Calculated properties

Q: What does r²SCAN give for La₃GaOS₅ (#62)?
A: The net magnetic moment is 0.00 μB per atom.

Q: What does DD-r2SCANH with spin-orbit coupling give for MgZn3Te4 (I-42m)?
A: The computed band gap is 2.46 eV.
When MgZn3Te4 (alloy, F-43m) is measured, the band gap is 2.4 eV (UV-vis-NIR transmittance).

Task: estimate the r²SCAN result for Hf₃Fe₂Si₃ (#63).
Answer: formation energy -0.70 eV per atom

Task: estimate the derived from HSE06, and from the study of doping limits (r2SCAN, against HSE06's band edges) result for Hf₂ZrN₄ (#63).
Answer: span between the two doping limits 1.85 eV

Q: What does r2SCAN+U+rVV10 give for FeTiO₃ (#2)?
A: The net magnetic moment is 0.00 μB per atom.

Q: What does r2SCAN+D4 give for AgSb₂Te₄ (#166)?
A: The computed band gap is 0.00 eV.

Task: estimate the r2SCAN+rVV10 result for 1T-PtS₂.
Answer: volume 18.7 Å³ per atom
Measurements on it find a volume of 18.26 Å³/atom (diffraction).

Q: What does r²SCAN give for Cu₂BeGeS₄ (#121)?
A: The net magnetic moment is 0.00 μB per atom.

Q: What does HSE06+D3 give for Te₂SeO₇ (#31)?
A: The computed least direct gap is 4.74 eV, the density is 4.94 g/cm³ and the energy above competing phases is 26 meV/atom.
Experimentally, it has a density of 4.85 g/cm³ (X-ray diffraction).

Task: estimate the r²SCAN result for Ba₂Cu₂S₃ (#12).
Answer: density 4.57 g/cm³, energy above competing phases 69 meV/atom and cohesive energy 4.39 eV/atom

Task: estimate the DD-r2SCANH with spin-orbit coupling result for ordered In₀.₇₅Al₀.₂₅P (#215).
Answer: excess of the least direct gap over the band gap by DD-r2SCANH 0.00 eV

Q: What does r2SCAN, against HSE06's band edges give for Clᵢ in ilmenite-type ZnGeO₃?
A: The defect's donor level, below the conduction-band bottom is 1.08 eV, the defect's acceptor level, above the valence-band top is 3.34 eV and the defect's deepest level, from the nearer band edge is 1.08 eV.

Q: What does HSE give for NaAlH4 (I41/a)?
A: The computed least direct gap is 5.97 eV, the density is 1.31 g/cm³ and the energy above competing phases is -19 meV/atom.
In the lab, NaAlH4 (I41/a) shows a density of 1.24 g/cm³ (298 K).

Task: estimate the r²SCAN result for Hf₃Pd₄P₃ (#62).
Answer: volume 15.5 Å³ per atom
Experimentally, it has a volume of 15.40 Å³/atom (295 K, diffraction).

Task: estimate the r2SCAN+rVV10 result for HgBiAs (#31).
Answer: density 9.92 g/cm³, energy above competing phases 26 meV/atom, cohesive energy 2.12 eV/atom and states at Fermi level 0.10 per eV per atom

Q: What does a search for surface states (r2SCAN+rVV10) give for Cu₂MgSiS₄ (#31)?
A: The computed semilocal surface band gap is 2.23 eV.

Q: What does r²SCAN give for GdAl₃(211) (#221)?
A: The surface energy is 1.12 J/m².

Task: estimate the r²SCAN result for CaTiPd₆(110) (#123).
Answer: surface energy 1.57 J/m²

Q: What does r²SCAN give for RuBe₂Zn (#123)?
A: The spin polarisation of the current, negative for the minority spin is 0.00 %, the lowest plasma frequency of any direction is 5.61 eV, the highest plasma frequency of any direction is 6.76 eV, the resistivity times mean free path is 9.6 10⁻¹⁶ Ω m², the resistivity times mean free path, along the best axis is 8.6 10⁻¹⁶ Ω m² and the resistivity times mean free path, along the worst axis is 12.5 10⁻¹⁶ Ω m².

Q: What does r²SCAN give for neutral V_N in MgZr₄N₅ (#87) (under nitrogen-rich conditions)?
A: The formation energy is 4.11 eV.

Task: estimate the r2SCAN+D4 result for HfTeSe (#11).
Answer: formation energy -1.26 eV per atom

Task: estimate the LDA result for Hf₂Si(001) (#140).
Answer: surface energy 2.57 J/m²

Q: What does r²SCAN give for PbFCl-type CaClF?
A: The volume is 17.1 Å³ per atom.
When it is measured, the volume is 17.23 Å³/atom (diffraction).

Q: What does evGW0 give for wolframite-type InTaO₄?
A: The computed band gap is 5.96 eV.

Task: estimate the r²SCAN result for ZnInGaO₄ (#63).
Answer: shear modulus 61 GPa and Young's modulus 164 GPa

Task: estimate the r2SCAN, harmonic result for Zr₃NbC₄ (#166).
Answer: lowest optical phonon at Γ (negative if imaginary) by r2SCAN 113 cm⁻¹, highest phonon at Γ without the LO shift by r2SCAN 685 cm⁻¹, lowest phonon among the waves that double the cell (negative if imaginary) by r2SCAN 76 cm⁻¹, most imaginary phonon (negative, or 0 if there is none) by r2SCAN 0 cm⁻¹, top of the phonon spectrum by r2SCAN 685 cm⁻¹ and mean phonon frequency by r2SCAN 375 cm⁻¹

Task: estimate the an optimally tuned hybrid result for NaTbSe2 (R-3m) (remark: 4f levels left out).
Answer: computed band gap 3.31 eV

Task: estimate the r2SCAN0 result for Mg₈Sc₁₅RhO₃₂ (#166).
Answer: volume 11.7 Å³ per atom

Task: estimate the r²SCAN result for Cu₅Au₄(411) (#139).
Answer: work function 4.89 eV

Q: What does HSEsol give for Sr₃Ga₂O₆ (#139)?
A: The computed least direct gap is 3.66 eV, the computed band gap with spin-orbit coupling is 2.92 eV, the density is 5.70 g/cm³ and the energy above competing phases is 13 meV/atom.

Task: estimate the r²SCAN result for YRh₂Ge₂ (#139).
Answer: bulk modulus 145 GPa

Task: estimate the HSE result for LaSbO4 (C2/c).
Answer: volume 13.9 Å³ per atom